Experimentally, GdFe2 (Fd-3m) has a formation enthalpy of -0.1202 eV/atom (298 K, solution calorimetry in molten Al). We ran rev-vdW-DF2 on C15 GdFe₂ (Fd3̄m) and found that its heat of formation is -0.09 eV per atom. In experiments on EuPO4 (P21/c), the formation enthalpy is -1870 kJ/mol (powder, 298 K, oxide melt solution calorimetry). When EuPO4 (P21/c) is calculated with rVV10, the heat of formation is -2.88 eV per atom. As measured, MnF2 (P42/mnm) has a formation enthalpy of -2.73 eV/atom (single crystal, 298 K). We ran LDA on rutile-type MnF₂ and found that its heat of formation is -2.25 eV per atom. When Sr2Co2O5 (Ima2) is calculated with r2SCANh, the heat of formation is -2.18 eV per atom.